Computed values

formula; space group; system; theory; remark; result; experimental value
GeO3Ti; Amm2; -; LDA; doubtful: it includes the strain energy of another functional's geometry; E_f -2.46 eV atom⁻¹; -
orthorhombic CuO2Sr; -; -2.4% uniaxial strain along [001]; r2SCAN; -; "unit-cell parameter a 3.612 angstrom; lattice constant b 16.35 angstrom; unit-cell edge length c 3.836 angstrom; density ρ 5.372 g cm⁻³; mean nearest-neighbour distance 2.059 angstrom; smallest first-neighbour distance of copper 1.910 angstrom"; "CuO2Sr (Cmcm): a = 3.57, b = 16.32, c = 3.91 Å (300 K, on the paper's own axes); unstrained CuO2Sr (Cmcm): density 5.32 g/cm³ (single crystal, X-ray density)"